Relaxed structures from a DFT study of interstitial Cu in WO3 (P21/c)

They can include metastable forms and reference structures, such as a clean host or a free molecule. Learned potentials proposed many of the starting structures, and made any amorphous part.

A periodic cell (CuO48W16, charge +1), relaxed in r2SCAN with forces of up to 0.20 eV/Å left:
65
Lattice="0 -10.3897 0 10.5708 0 0.0118 5.0934 -5.1948 7.7434" pbc="T T T"
O 1.33 -8.634 0.005
O 3.912 -6.858 0.022
O 9.267 -6.832 0.066
O 9.233 -1.658 0.074
O 3.975 -1.639 0.066
Cu 1.69 -6.761 0.334
O 2.373 -5.427 1.618
W 6.529 -4 1.649
O 2.429 -10.569 1.68
O 7.714 -10.568 1.7
O 5.031 -10.188 1.687
O 10.32 -10.19 1.673
W 1.251 -9.212 1.736
W 6.519 -9.152 1.668
O 7.687 -5.388 1.684
O 5 -4.979 1.651
O 10.293 -4.983 1.703
W 1.199 -3.911 1.671
W 3.953 -11.803 2.216
W 9.148 -11.768 2.21
O 8.065 -7.991 2.219
O 5.48 -7.552 2.18
O 10.749 -7.554 2.231
W 9.202 -6.581 2.246
O 2.796 -2.815 2.197
O 8.062 -2.808 2.239
O 5.487 -2.384 2.203
O 10.743 -2.371 2.178
O 2.819 -7.984 2.293
W 3.941 -6.563 2.252
O 6.479 -9.433 3.832
O 11.759 -9.441 3.827
O 6.472 -4.275 3.824
O 11.796 -4.248 3.829
O 3.89 -11.367 3.917
O 9.175 -11.341 3.916
O 3.921 -6.099 3.939
O 9.143 -6.147 3.946
O 7.602 -12.824 5.511
W 6.461 -9.014 5.535
W 11.75 -8.992 5.547
O 7.603 -7.622 5.545
O 12.897 -7.614 5.518
W 6.456 -3.832 5.519
W 11.757 -3.832 5.536
O 4.918 -13.215 5.575
O 10.211 -13.211 5.555
O 12.894 -12.82 5.552
O 4.913 -8.011 5.574
O 10.206 -8.01 5.585
W 9.164 -11.622 6.046
W 14.414 -11.622 6.099
O 5.371 -10.62 6.114
O 10.642 -10.596 6.086
O 7.942 -10.242 6.054
O 13.235 -10.23 6.053
W 9.127 -6.415 6.104
W 14.435 -6.423 6.118
O 5.344 -5.387 6.135
O 10.617 -5.393 6.082
O 13.219 -5.053 6.075
O 7.92 -5.037 6.091
O 11.693 -13.956 7.707
O 11.715 -8.755 7.693
O 6.393 -8.738 7.704
